Au3CuCl4 (space group #121), constrained to the Ag3CuCl4 lattice
functional: SOGGA11-X
calculated band gap: 2.86 eV

InAlN2 (space group #122), -1% strain applied along the [001] axis
functional: hybrid DFT (HSE06)
calculated band gap: 2.53 eV
experiment: Al0.5In0.5N (alloy, wurtzite, P63mc): optical gap 2.56 eV (film, sputtered on sapphire, degenerate n-type 10^20-10^21 cm-3, Burstein-Moss shifted)

GeSiO4 (space group #65), under biaxial strain of +2% in the (001) plane
functional: GAM
calculated band gap: 2.69 eV

Nb2VMn3Al6 (space group Imm2)
functional: HISS
calculated band gap: 0.39 eV

In5GaSb6 (space group #157)
functional: AK13
calculated band gap: 0.27 eV

Mg3HgS2SeTe (space group #8)
functional: hybrid DFT (HSE06)
calculated band gap: 1.60 eV

Ge2Sn4SiC (space group #38)
functional: hybrid DFT (HSE06)
calculated band gap: 0.00 eV

wurtzite gallium(III) phosphide, +0.8% strain applied along the [11-20] axis
functional: DFT (r2SCAN)
calculated band gap: 1.66 eV
experiment: GaP (P63mc): band gap 2.19 eV (nanostructure, film, 10 K, photoluminescence excitation)

ScPt2Zn (space group I4/mmm), -2.25% uniaxial strain along [100]
functional: HISS
calculated band gap: 0.00 eV

ZrSe (space group #129)
functional: HISS
calculated band gap: 0.00 eV

magnesium sulphide (MgS) (space group #136)
functional: hybrid DFT (HSE06)
calculated band gap: 4.51 eV

Cd3Mg2STe4 (space group #160)
functional: hybrid DFT (HSE06)
calculated band gap: 1.31 eV